DFT results

| Formula | Space group | Method | Volume [Å³ per atom] | experimental value |
|---|---|---|---|---|
| K₄CdAs₂ | R-3m | hybrid DFT (HSE06) | 39.1 | volume = 38.42 Å³/atom (diffraction) |
| Sr₂LiAgIn₄Pb₂ | Amm2 | hybrid DFT (HSE06) | 27.9 | - |